First-principles data

At the DFT-PBEsol level, cubic As$_4$Th$_3$ (space group No. 220) shows a photon energy at which the absorption coefficient reaches 10 μm⁻¹ of 0.921 eV, a reflectance at 589 nm of 51.05 %, a n(589 nm) of 4.824, an extinction coefficient κ (λ = 589 nm) of 2.346, a n(193 nm) of 1.517 and an extinction coefficient κ (λ = 193 nm) of 2.748.
According to DFT-PBEsol, CoAsP (space group P21/c) has a photon energy at which the absorption coefficient reaches 10 μm⁻¹ of 0.997 eV, a reflectance at 589 nm of 52.84 %, a n(193 nm) of 1.384 and an extinction coefficient κ (λ = 193 nm) of 2.633.
According to DFT-r2SCAN, monoclinic Ba$_2$S$_5$SnSr$_2$ (space group No. 8) has a photon energy at which the absorption coefficient reaches 10 μm⁻¹ of 1.880 eV, a n(193 nm) of 2.007 and an extinction coefficient κ (λ = 193 nm) of 1.333.
At the HSEsol level, cubic Br$_3$Ca$_3$Sb (space group No. 221) shows a photon energy at which the absorption coefficient reaches 10 μm⁻¹ of 2.819 eV, a reflectance at 589 nm of 16.29 %, a n(589 nm) of 2.353, an extinction coefficient κ (λ = 589 nm) of 0.000, a n(193 nm) of 1.675 and an extinction coefficient κ (λ = 193 nm) of 0.906.
According to DFT-HSE06, orthorhombic BaO$_2$ (barium peroxide) (space group No. 62) has a photon energy at which the absorption coefficient reaches 10 μm⁻¹ of 5.148 eV, a reflectance at 589 nm of 8.007 %, a n(589 nm) of 1.789, an extinction coefficient κ (λ = 589 nm) of 0.000, a n(193 nm) of 1.889 and an extinction coefficient κ (λ = 193 nm) of 0.248. Measurements on BaO2 (I4/mmm) find a refractive index of 1.775 (at 589 nm, middle principal value).
According to TASK, Zn4As5P3 (space group P1) has a photon energy at which the absorption coefficient reaches 10 μm⁻¹ of 2.683 eV, a reflectance at 589 nm of 28.16 %, a n(589 nm) of 3.261, an extinction coefficient κ (λ = 589 nm) of 0.000, a n(193 nm) of 2.324 and an extinction coefficient κ (λ = 193 nm) of 2.411.
At the evGW0@PBEsol level, SrIn2O4 (space group P21/m) shows a photon energy at which the absorption coefficient reaches 10 μm⁻¹ of 4.549 eV, a reflectance at 589 nm of 9.708 %, a n(589 nm) of 1.905, an extinction coefficient κ (λ = 589 nm) of 0.000, a n(193 nm) of 2.172 and an extinction coefficient κ (λ = 193 nm) of 0.439.
At the DFT-HSE06 level, orthorhombic BiO$_3$Y (space group No. 33) shows a photon energy at which the absorption coefficient reaches 10 μm⁻¹ of 4.507 eV, a reflectance at 589 nm of 14.86 %, a n(589 nm) of 2.255, an extinction coefficient κ (λ = 589 nm) of 0.000, a n(193 nm) of 2.467 and an extinction coefficient κ (λ = 193 nm) of 1.337.
According to DFT-r2SCAN, CdO (space group Fm-3m) has a photon energy at which the absorption coefficient reaches 10 μm⁻¹ of 2.268 eV, a reflectance at 589 nm of 19.82 %, a n(589 nm) of 2.532, an extinction coefficient κ (λ = 589 nm) of 0.396 and an extinction coefficient κ (λ = 193 nm) of 0.678. Experiment gives it a refractive index of 2.49 (at 671 nm, lithium light).
At the DFT-PBEsol level, triclinic Al$_3$Ga$_2$InN$_6$ (space group No. 1) shows a photon energy at which the absorption coefficient reaches 10 μm⁻¹ of 3.615 eV, a reflectance at 589 nm of 19.66 %, a n(589 nm) of 2.593, an extinction coefficient κ (λ = 589 nm) of 0.010, a n(193 nm) of 2.711 and an extinction coefficient κ (λ = 193 nm) of 1.527.
According to DFT-HSE06, tetragonal AgGa$_2$InS$_4$ (space group No. 87) has a photon energy at which the absorption coefficient reaches 10 μm⁻¹ of 1.833 eV, a reflectance at 589 nm of 26.00 % and a n(193 nm) of 2.108.
According to GW (G0W0@r2SCAN), tetragonal CrO$_6$Sc$_2$ (space group No. 121) has a photon energy at which the absorption coefficient reaches 10 μm⁻¹ of 4.300 eV, a reflectance at 589 nm of 15.26 %, a n(589 nm) of 2.282, an extinction coefficient κ (λ = 589 nm) of 0.000, a n(193 nm) of 1.817 and an extinction coefficient κ (λ = 193 nm) of 1.163.
At the TASK level, RbAlSe2 (space group C2/c) shows a photon energy at which the absorption coefficient reaches 10 μm⁻¹ of 5.803 eV, a reflectance at 589 nm of 8.847 %, a n(589 nm) of 1.847, an extinction coefficient κ (λ = 589 nm) of 0.000, a n(193 nm) of 2.703 and an extinction coefficient κ (λ = 193 nm) of 0.474.
According to DFT-r2SCAN, orthorhombic MgO$_3$Sn$_2$ (space group No. 31) has a photon energy at which the absorption coefficient reaches 10 μm⁻¹ of 2.085 eV, a reflectance at 589 nm of 25.23 %, a n(589 nm) of 2.924, an extinction coefficient κ (λ = 589 nm) of 0.494, a n(193 nm) of 1.743 and an extinction coefficient κ (λ = 193 nm) of 1.009.
According to DFT-HSE06, orthorhombic ordered Hg$_{0.2}$Zn$_{0.8}$S$_{0.2}$Te$_{0.8}$ (space group No. 22) has a photon energy at which the absorption coefficient reaches 10 μm⁻¹ of 2.357 eV, a reflectance at 589 nm of 27.48 %, a n(589 nm) of 3.168, an extinction coefficient κ (λ = 589 nm) of 0.322, a n(193 nm) of 1.972 and an extinction coefficient κ (λ = 193 nm) of 2.211.
At the DFT-HSE06 level, monoclinic ordered ZrSe$_{0.5}$S$_{0.5}$ (space group No. 7) shows a photon energy at which the absorption coefficient reaches 10 μm⁻¹ of 0.359 eV, a reflectance at 589 nm of 49.68 %, a n(589 nm) of 3.297 and an extinction coefficient κ (λ = 589 nm) of 2.783.